Simulation summary

When InAlPAs [Pmm2] (at 0.5 GPa) is calculated with DFT-PBEsol, the cell volume per atom is 24 Å³ per atom.

We ran SCAN on BiO6RuTi2 [R3] and found that its calculated band gap is 0.0 eV.

When NaCl-type iron mononitride (keeping the VN lattice) is calculated with WC, the DOS within ~0.2 eV of EF is 1.157 states/eV per atom, the Fermi velocity averaged over the Fermi surface is 3.305 10⁵ m/s, the DOS spin polarization near EF is -49.30 % and the highest spin moment of any atom is 2.197 Bohr magnetons.

We ran r2SCAN+D3(BJ)-ATM on sulvanite Cu3VS4 [P-43m] and found that its calculated band gap is 1.2 eV. When it is measured, the optical gap is 1.3 eV (at an unstated temperature, by infrared absorption).

We ran PET-OMat-S (machine-learned potential) on C2Cr4GaTl [P-6m2] (remark: without LO-TO splitting) and found that its highest Γ-point phonon frequency is 641 cm-1.

When Ag4CuNiSn2 [Pm] (-2.4% biaxial strain in the (001) plane) is calculated with DFT-PBE, the a is 4.947 Å, the b-axis length is 4.535 Å, the lattice parameter c is 6.210 Å, the mass per unit volume is 9.430 g/cc, the average nearest-neighbor distance ⟨dNN⟩ is 2.793 Å and the shortest Ni–neighbor distance in the first coordination shell is 2.722 Å.

When CdIn2S4 [Fd-3m] is calculated with WC, the direction-averaged hole mass mh (harmonic mean) is 0.983 mₑ. When it is measured, the hole mass is 0.3 m_e.

When GaB5N5As [P3m1] is calculated with GFN1-xTB (tight binding), the cell volume per atom is 9 Å³ per atom.